Computed values

## DyCu5Ga7 in Imm2, (001) surface
DFT (r2SCAN) results
specific surface energy: 1.1 J/m²

## MnSb2O6 in P-31m
r²SCAN+rVV10 results
calculated electronic band gap: 1.3 eV
experimental value: MnSb2O6 (P321): band gap = 1.78 eV (nanostructure, photoacoustic spectroscopy)

## CaRu6P4 in P-6m2, (0001) surface
DFT (r2SCAN) results
remark: on the CaRu3P side of (0001), next to Ru
N$_2$ dissociation barrier relative to the adsorbed molecule at the r2SCAN level: 1.22 eV
r2SCAN transition-state energy for N$_2$ dissociation: -0.341 eV

## ZnMnSnO$_4$ in P4$_1$22, #91
r²SCAN+U results
highest magnetic moment on any atom: 4.08 μB
spontaneous magnetization: 0.00 T
energy gain of the FM state over the most stable alternative spin configuration: -15 meV per magnetic atom

## ScZr$_2$Ni(0 1 0) surface in Cmcm, #63, spin-unpolarized
DFT (r2SCAN) results
specific surface energy: 1.5 J/m²

## CdGa$_7$Al$_8$Sb$_{16}$ in P1, #1
DFT (PBEsol) results
shear elastic modulus: 23 GPa
Young's modulus: 60 GPa

## SrPb31Se32 in Pm-3m, no spin
r²SCAN+rVV10 results
mass density: 8.09 g/cc
energy of cohesion: 3.61 eV per atom

## Ba$_3$(AsO$_4$)$_2$ in R$\bar{3}$m, #166
DFT (r2SCAN) results
mass density: 5.57 g/cc
formation energy ΔE$_{cp}$ relative to the most competing phases: -171 meV atom⁻¹
energy of cohesion: 5.18 eV per atom
experimental value: density = 5.6 g/cm³ (trigonal)

## BiSbTeSe$_2$ in R3m, #160
HSE06+D3 results
formation energy: -0.3 eV per atom

## LuCuS$_2$(10$\bar{1}$2) surface in P3m1, #156
DFT (r2SCAN) results
specific surface energy: 0.6 J/m²

## LuVO$_4$ in Cmcm, #63
DFT (r2SCAN) results
formation energy: -3.2 eV per atom

## Y$_2$SbSe in Pmmn, #59
DFT (r2SCAN) results
net magnetic moment μ: 0.0 μB per atom

## Sr$_{23}$CaNi$_{24}$O$_{72}$ in Cm, #8
r²SCAN+U results
cell volume per atom: 12 Å3/atom

## La$_3$Si$_4$ in Immm, #71
DFT (r2SCAN) results
shear elastic modulus: 49 GPa
Young's modulus: 121 GPa

## La$_3$CuSiSe$_7$(10$\bar{1}$2) surface in P6$_3$, #173
DFT (r2SCAN) results
specific surface energy: 0.6 J/m²

## Sc3Zr4N8 in C2/m
DFT (r2SCAN) results
mass density: 5.45 g/cc
formation energy ΔE$_{cp}$ relative to the most competing phases: 91 meV atom⁻¹
energy of cohesion: 6.78 eV per atom
density of states at the Fermi energy: 0.11 per eV per atom